| Compound | Space group | Case | Functional | Remark | Volume [Å³ per atom] | measured |
|---|---|---|---|---|---|---|
| hafnium zirconium nickel sulfide HfZrNiS4 | #8 | - | N12 | - | 18 | - |
| ordered Ba0.25Ca0.75O | #65 | - | TM | - | 16 | - |
| A15 V3Sn | - | -0.5% uniaxial strain along [110] | PET-MAD-S 1.6 (machine-learned potential) | - | 15 | unstrained V3Sn (Pm-3n): volume = 14.99 Å³/atom (diffraction) |
| intermetallic VMo | #221 | - | DFT (PBEsol) | - | 14 | - |
| PbCd3Se2Te2 | #8 | - | DFT (r2SCAN) | - | 27 | - |
| intermetallic TaW3 | #71 | -1% biaxial strain in the (001) plane | hybrid DFT (HSE06) | - | 16 | - |
| calcium platinum gallium silicide CaPt2GaSi | #107 | - | rMS-RPBEl | - | 18 | - |
| ordered Sc0.5Ga0.25Al0.25N | #123 | at 7.5 GPa | DFT (r2SCAN) | - | 10 | - |
| thiophosphoryl trifluoride (PSF3) | #31 | at 1 GPa | HSE06+D3 | - | 18 | - |
| iridium boride Ir2B3 | #194 | - | LAK | - | 10 | - |
| AlPS2Se2 | #1 | - | DFT (PBEsol) | - | 24 | - |
| intermetallic PtAu4 | #87 | +1.5% biaxial strain in the (100) plane | hybrid DFT (HSE06) | - | 17 | - |
| post-perovskite magnesium metagermanate | - | +0.75% uniaxial strain along [010] | DFT (r2SCAN) | - | 9 | unstrained MgGeO3 (C2/c): volume = 10.88 Å³/atom (293 K, diffraction) |
| ordered In0.25Ga0.5Al0.25Sb | #111 | - | optB88-vdW | - | 32 | - |
| PdCu2 | C2/m | at 8 GPa | DFT (LDA) | - | 12 | - |
| HfW2VC4 | P4/mmm | - | PET-MAD-S 1.6 (machine-learned potential) | - | 10 | - |
| Cd7S2Te5 | #160 | - | Stillinger-Weber (force field) | - | 31 | - |
| ordered Ga0.25Al0.75As | #156 | - | DFT (LDA) | - | 22 | - |
| copper indium antimonide Cu5InSb | #123 | - | DFT (r2SCAN) | - | 15 | - |
| zincblende beryllium sulphide | #216 | -2% uniaxial strain along [001] | DFT (r2SCAN) | - | 14 | - |
| manganese zinc germanide MnZnGe | #129 | - | DFT (PBEsol) | not the ground state | 14 | - |
| B5N4P | I-4 | - | PET-MAD-S 1.6+D3(BJ) (machine-learned potential) | - | 7 | - |
| cubic rhenium trioxide | #221 | at 6 GPa | HSEsol | - | 13 | ReO3 (Pm-3m) at ambient pressure: volume = 13.02 Å³/atom (diffraction) |
| barium manganese zinc fluoride BaMnZnF6 | #149 | - | rMS-RPBEl | - | 17 | - |